Simulation summary

hexagonal NaCaLuH6 (P-6, hexagonal) (+1.6% (11-20) biaxial strain) was studied in DFT-HSE06, where its theoretical smallest direct gap equals 4.737 eV, its energy relative to the unstrained cell equals 1.826 meV/atom and its mean in-plane stress, positive in tension equals 1.833 GPa.
Within MS1, tetragonal Sc3IrZn2 (I4/mmm, tetragonal) (I4/mmm atomic arrangement with 67% mixed pairs) (remark: doubtful: it includes the strain energy of another functional's geometry) is found to have an energy relative to the P4/mmm order of -16.60 meV/atom.
Within DFT (LDA), Nb3B4 (Immm) (+1% biaxial strain in the (100) plane) is found to have a density of states within about 0.2 eV of the Fermi level of 0.292 states/eV per atom, an energy relative to the unstrained cell of 4.023 meV/atom and a mean in-plane stress, positive in tension of 6.162 GPa.
Within HISS+SOC, rhombohedral In2Al3AsSb4 (R3m, rhombohedral) (constrained to the In2Ga3AsSb4 lattice) is found to have a theoretical smallest direct gap of 0.555 eV.
Within DFT-HSE06, Y3AlTe6 (R-3) (at 1 GPa) is found to have a theoretical smallest direct gap of 1.710 eV.
triclinic NaMnPO5 (P-1, triclinic) was studied in DFT-HSE06, where its theoretical band gap equals 2.44 eV.
Within DFT-PBEsol, trigonal NaInMoF6 (P312, trigonal) is found to have a density of states within about 0.2 eV of the Fermi level of 0.845 states/eV per atom, a spin polarisation near the Fermi level of 100 %, a shear modulus (Hill average) of 7.73 GPa, a Young's modulus (Hill average) of 20.84 GPa, an elastic constant C11 of 40.83 GPa and an elastic constant C12 of 26.04 GPa.
Rh3Co4Ag (Pmm2) was studied in DFT-r2SCAN, where its density equals 10.42 g/cm³, its mean distance to the nearest neighbour equals 2.541 Å, its lattice constant a equals 2.694 Å, its lattice constant b equals 4.283 Å, its lattice constant c equals 9.010 Å and its mean distance from the Ag site to its 12 nearest neighbours equals 2.699 Å.
Within DFT-HSE06, CuCrO4 (Cmcm) (+1.6% uniaxial strain along [100]) is found to have a largest spin moment on one atom of 0.778 μB.
Within DFT (LDA), tetragonal LiAg2PS4 (I-42m, tetragonal) (remark: doubtful: it includes the strain energy of another functional's geometry) is found to have a formation energy of -0.51 eV/atom.
Within DFT (LDA), SiSe2 (P-3m1) (+0.75% biaxial strain in the (0001) plane) (remark: doubtful: the gap is so narrow that the bands may be inverted) is found to have a hole mass (harmonic mean over directions) of 0.351 m_e.
Within HSE06+D3, orthorhombic C4H6N2S2Sn (Pmmn, orthorhombic) (at a pressure of 1 GPa) is found to have a theoretical smallest direct gap of 4.974 eV.
Within PET-OMat-S (machine-learned potential), orthorhombic PdAuIn (Imma, orthorhombic) (remark: without LO-TO splitting) is found to have a highest zone-center phonon of 203 cm-1.
orthorhombic Co3Ni5 (Pmm2, orthorhombic) was studied in EAM (force field), where its bulk modulus equals 170 GPa.
Within DFT-PBEsol, Cu2CdSiTe4 (Ama2) is found to have a theoretical band gap of 0.21 eV.
Within DFT-PBEsol, tetragonal SbAsSe (P4/nmm, tetragonal) is found to have a density of states within about 0.2 eV of the Fermi level of 0.344 states/eV per atom.
monoclinic C6FI2N3O6 (C2, monoclinic) (at a pressure of 2 GPa) was studied in HSE06+D3, where its lattice constant a equals 10.37 Å, its lattice constant b equals 8.455 Å, its lattice constant c equals 6.092 Å, its density equals 3.061 g/cm³, its mean distance to the nearest neighbour equals 1.370 Å and its longest distance from C to its first shell of neighbours equals 1.469 Å.
Within DFT-r2SCAN, trigonal La3TiAl2O9 (P-3m1, trigonal) (at a pressure of 6 GPa) is found to have a volume of 11.0 Å³/atom.
Within DFT-PBEsol, monoclinic Sr2ZrHfO6 (C2/m, monoclinic) is found to have a shear modulus (Hill average) of 84.28 GPa, a Young's modulus (Hill average) of 215.4 GPa, a Poisson's ratio (Hill average) of 0.278, a longitudinal speed of sound in a polycrystal of 6.444 km/s and a transverse speed of sound in a polycrystal of 3.573 km/s.
tetragonal GaAl4N2As3 (I-4m2, tetragonal) was studied in DFT-PBEsol, where its bulk modulus equals 103 GPa.
Within DD-r2SCANH, trigonal YGeTaO6 (P312, trigonal) is found to have an onset of strong absorption (10 per μm) of 6.580 eV, a reflectance at 589 nm of 10.03 %, a refractive index at 589 nm of 1.927, an extinction coefficient at 589 nm of 0.000, a refractive index at 193 nm of 2.527 and an extinction coefficient at 193 nm of 0.070.
cubic InSbH6 (Fm-3m, cubic) was studied in DFT-r2SCAN, where its volume equals 15.1 Å³/atom.
Within PBEsol+DMFT, NaCl-type MoN is found to have a largest lasting moment of a d shell in the paramagnet of 0.233 μB, a largest instantaneous moment of a d shell of 1.725 μB and a mass enhancement of the quasiparticles of 1.247.
Ta (Im-3m) was studied in DFT-HSE06, where its theoretical band gap equals 0.00 eV. As measured, it has a band gap of 0 eV (a metal, no gap).
Within DFT-HSE06, monoclinic BaZrTiO5 (C2/c, monoclinic) (constrained to the BaZrGeO5 lattice) is found to have a theoretical band gap of 5.25 eV.
tetragonal La2RhIn4Ge2 (I4/mmm, tetragonal) was studied in MACE-MPA-0 (machine-learned potential), where its shear modulus (Hill average) equals 33.18 GPa, its Young's modulus (Hill average) equals 84.61 GPa, its elastic constant C11 equals 106.6 GPa, its elastic constant C12 equals 40.05 GPa, its elastic constant C13 equals 39.84 GPa and its elastic constant C33 equals 111.7 GPa.
hexagonal Hf6CuGa2 (P-62m, hexagonal) (at a pressure of 8 GPa) was studied in TPSS, where its density of states within about 0.2 eV of the Fermi level equals 0.905 states/eV per atom.
chalcopyrite ZnSnAs2 (I-42d, tetragonal) (-0.75% (001) biaxial strain) was studied in DFT-r2SCAN, where its volume equals 25.1 Å³/atom. As measured, unstrained ZnSnAs2 (I-42d) has a volume of 25.04 Å³/atom (diffraction).
tetragonal CsCoC4O4 (I-4, tetragonal) (-1% (001) biaxial strain) was studied in DD-r2SCANH, where its theoretical band gap equals 6.67 eV.
Within PBE0, rhombohedral Sb2O3 (R-3c, rhombohedral) is found to have an onset of strong absorption (10 per μm) of 4.543 eV, a reflectance at 589 nm of 15.65 %, a refractive index at 589 nm of 2.309, an extinction coefficient at 589 nm of 0.000, a refractive index at 193 nm of 2.616 and an extinction coefficient at 193 nm of 1.308. Measurements on Sb2O3 (valentinite) find a refractive index of 2.35 (biaxial crystal).
Within DFT-PBEsol, rhombohedral CaSrPBr (R3m, rhombohedral) is found to have a bulk modulus of 35 GPa.
Within DFT-r2SCAN, rhombohedral In3Ga3PAs5 (R3, rhombohedral) (ε_[0001] = -1%, uniaxial) is found to have an energy relative to the unstrained cell of 1.200 meV/atom and a uniaxial stress, positive in tension of -1.402 GPa.